Ti2SnBaO6 (#8) | LDA+U (remark: doubtful) | hole effective mass (harmonic mean over directions) 2.632 m₀
ordered In1.5Al0.5O3 (#146), at 9 GPa | PBE0@PBE | calculated E_gap 4.3 eV
Ti2Fe2Co2AlGa (P-4m2), on the lattice of Ti2Fe2Ir2AlGa | MACE-MPA-0 (machine-learned potential) | compression modulus 102 GPa
TlPtBiO6 (P312) | DFT-r2SCAN | lattice constant a 5.433 Å | cell length c 4.663 Å | crystallographic density D_x 9.814 g/cm³ | average nearest-neighbor distance ⟨d_NN⟩ 2.050 Å | shortest bond length from Bi to its first coordination sphere 2.133 Å | longest center-to-vertex distance in the Bi coordination polyhedron 2.133 Å
BaGe3Te4 (#6), -0.75% biaxial strain in the (100) plane | DFT-r2SCAN | calculated E_gap 0.7 eV
Al6IrNiPt2 (#156) | vdW-DF2 (remark: doubtful: it includes the strain energy of another functional's geometry) | ΔH_f -0.8 eV per atom
FePd3 (I4/mmm) | DFT (LDA) | net spin moment 1.0 Bohr magnetons per atom; vs experiment: FePd3 (Cu3Au type, Pm-3m): saturation moment per atom 1.1 μB (atomically ordered, low temperature)
Cu2LaCaSi4 (#38) | N12 | ΔH_f -0.6 eV per atom
Al5N2P2Sb (#119) | DFT-r2SCAN | lattice constant a 3.577 Å | cell length c 26.42 Å | crystallographic density D_x 3.406 g/cm³ | average nearest-neighbor distance ⟨d_NN⟩ 2.144 Å
NaInHfF6 (P312), +3% biaxial strain in the (10-10) plane | DFT-r2SCAN | V/N 19 A^3/atom
CoSn2 (cobalt distannide) (#140) | DFT-r2SCAN | V/N 18 A^3/atom; vs experiment: volume 18.42 Å³/atom (diffraction)
Ni4Mn (#87) | HSE12 | calculated E_gap 0.0 eV
BeCs2Si (#63) | PET-OMat-S (machine-learned potential) | softest optical mode frequency at q = 0 (negative if unstable) 32.67 cm-1
CuBa2O3 (#71), -2.4% uniaxial strain along [010] | SCAN+rVV10 | D(E) averaged from about 0.2 eV below to about 0.2 eV above E_F 0.116 states/eV per atom
Al2PtCo2IrMn2 (#74) | DFT-r2SCAN (remark: doubtful: it includes the strain energy of another functional's geometry) | ΔH_f -0.6 eV per atom
NiCo4RhPt2 (#123) | DFT-r2SCAN | V/N 13 A^3/atom
In2NaAgTe4 (#38) | PET-OMAD-S (machine-learned potential) | V/N 35 A^3/atom
ordered W0.5Mo0.5Ge0.5Si1.5 (#99), +2.25% biaxial strain in the (001) plane | LAK | D(E) averaged from about 0.2 eV below to about 0.2 eV above E_F 0.074 states/eV per atom
La2NiIn4Ge2 (I4/mmm) | DFT-r2SCAN | ΔH_f -0.6 eV per atom
Ga3Li (#221) | DFT-PBEsol | V/N 16 A^3/atom
As2SSe2 (C2/m), at 0.5 GPa | r²SCAN+rVV10 | V/N 23 A^3/atom
Mo3S2Te4 (#156), at 4.5 GPa | PET-OMAD-S+D3(BJ) (machine-learned potential) | V/N 20 A^3/atom
ZnCd2Mg3S6 (#156) | MACE-MPA-0+D3(BJ) (machine-learned potential) | softest optical mode frequency at q = 0 (negative if unstable) 25.99 cm-1
Ag6Ta7 (#166) | DFT-r2SCAN | D(E) averaged from about 0.4 eV below to about 0.4 eV above E_F 0.780 states/eV per atom